InAlS3 in Cm, sheet, 3 layers by PBE+D3 -> calculated minimum direct band gap 1.630 eV
BiSeI in Pnma, (0 1 0) surface plane, 8.4 Å thick layer by hybrid DFT (HSE06) -> calculated minimum direct band gap 2.685 eV; vs experiment: BiSeI (Pnma): smallest direct gap 1.39 eV (film, room-temperature photoluminescence peak)
wurtzite InP, (10-10) surface plane, 3.6 Å thick layer by HSE06@PBE -> calculated minimum direct band gap 2.334 eV; vs experiment: InP (P63mc): band gap 1.42 eV (nanostructure, 300 K, photoluminescence)
InS in P63/mmc, 2D form, 2 ML by HSE06@PBE -> calculated minimum direct band gap 2.158 eV; vs experiment: bulk InS (orthorhombic, Pnnm): smallest direct gap 2.58 eV (single crystal, 10 K, optical absorption)
GaInAsP in Pmc21, (0 1 0) surface plane, 21.5 Å thick layer by HSE06@PBE -> calculated minimum direct band gap 1.165 eV
SiGe in Amm2 by hybrid DFT (HSE06) -> calculated minimum direct band gap 1.188 eV
Sb2SeTe2 in R3m by LAK -> calculated minimum direct band gap 0.175 eV; vs experiment: Sb2SeTe2 (R-3m): band gap 0.34 eV (296 K, optical transmission)
InBiSe3 in R3m, 2D form, 2 ML by revPBE+D3(BJ) -> calculated minimum direct band gap 1.231 eV
PdPtK4 in R-3m, (11-20) surface plane, 10.7 Å thick layer by HSE06@PBE -> calculated minimum direct band gap 1.364 eV
CdO in F-43m, (110) surface, 9.1 Å film by optB88-vdW -> calculated minimum direct band gap 0.518 eV; vs experiment: bulk CdO (Fm-3m): smallest direct gap 2.3 eV (approximate)
β-MgCl2 in P-3m1, 2D form, 2 ML by DFT-LDA -> calculated minimum direct band gap 5.478 eV; vs experiment: bulk MgCl2 (R-3m): band gap 9.2 eV
ZnMgCl4 in C2/m, 2D form, thickness 1 layer by PBE+D3(BJ) -> calculated minimum direct band gap 4.654 eV
ZnHgMgS3 in P3m1, (11-20) surface plane, 7.9 Å thick layer by DFT (PBEsol) -> calculated minimum direct band gap 1.850 eV
α-MoO3 in Pnma, 2D form, 2 ML by r2SCAN+rVV10 -> calculated minimum direct band gap 2.900 eV; vs experiment: MoO3 (orthorhombic alpha-MoO3, Pnma): smallest direct gap 3.2 eV (nanostructure, diffuse reflectance spectroscopy)
zinc-blende GaSb in F-43m, (110) surface, 12.8 Å film by WC -> calculated minimum direct band gap 0.786 eV; vs experiment: bulk GaSb (zincblende, F-43m): band gap 0.75 eV (300 K, direct)
LiSi2N3, (110)-cut slab, slab thickness of about 9 Å, indexed in the ordered cell, Li atoms nearest the surface replaced with Ag by DFT (r2SCAN) -> calculated minimum direct band gap 3.132 eV
GeSi2N4 in P21/m, (010) surface, 7.4 Å film by PBE0@PBE -> calculated minimum direct band gap 3.106 eV
α-AgGaO2 in R-3m, (11-20) surface, 7.5 Å film by HSE06@PBE -> calculated minimum direct band gap 1.923 eV; vs experiment: bulk AgGaO2 (Pna21): band gap 2.2 eV (powder)
InAs, (110) film, about 9 Å thick, with N for the outermost As by PBE0@PBE -> calculated minimum direct band gap 0.658 eV
Th2S3-type Ti2O3 in Pnma by DFT (PBE) (remark: doubtful: the gap is so narrow that the bands may be crossed or inverted) -> calculated minimum direct band gap 0.208 eV
Mg3SSe2 in P3m1, (11-20) surface plane, 8.3 Å thick layer by HSE06@PBE -> calculated minimum direct band gap 3.789 eV
α-cristobalite GeO2 in P41212, (001) surface, 7.2 Å film by SCAN -> calculated minimum direct band gap 2.734 eV; vs experiment: bulk GeO2 (rutile, P42/mnm): band gap 4.68 eV (10 K, optical absorption)
AlInSb2 in P3m1, (11-20) surface plane, 4.5 Å thick layer by HSE06@PBE -> calculated minimum direct band gap 2.047 eV
fluorite CdF2 in Fm-3m, (110) surface, 5.6 Å film by HSE06@PBE -> calculated minimum direct band gap 5.226 eV; vs experiment: bulk CdF2 (Fm-3m): smallest direct gap 8.4 eV
Rh2S3 in R-3c by HSEsol -> calculated minimum direct band gap 1.395 eV; vs experiment: Rh2S3 (Pbcn): band gap 0.8 eV (300 K, thermal activation)
SnSi3 in Fmm2, (0 1 0) surface plane, 14.4 Å film with H-terminated surfaces by DFT (PBE) -> calculated minimum direct band gap 0.634 eV
NbTaSc2O8 in Cmmm, (0 1 0) surface plane, 10.4 Å thick layer by hybrid DFT (HSE06) -> calculated minimum direct band gap 3.437 eV
GeSiO4 in C2221, (1 1 0) surface plane, 15.2 Å thick layer by hybrid DFT (HSE06) -> calculated minimum direct band gap 5.859 eV
TlRbO in P4/nmm, (1 0 0) surface plane, 10.2 Å thick layer by HSE06@PBE -> calculated minimum direct band gap 1.946 eV
BiSbSe3 in R3m, 2D form, thickness 1 layer by hybrid DFT (HSE06) -> calculated minimum direct band gap 1.491 eV
LiOH in P4/nmm, 2D form, thickness 1 layer by HSE06@PBE -> calculated minimum direct band gap 5.598 eV
TlBiS2 in R-3m by DFT (PBE) -> calculated minimum direct band gap 0.505 eV; vs experiment: band gap 0.4 eV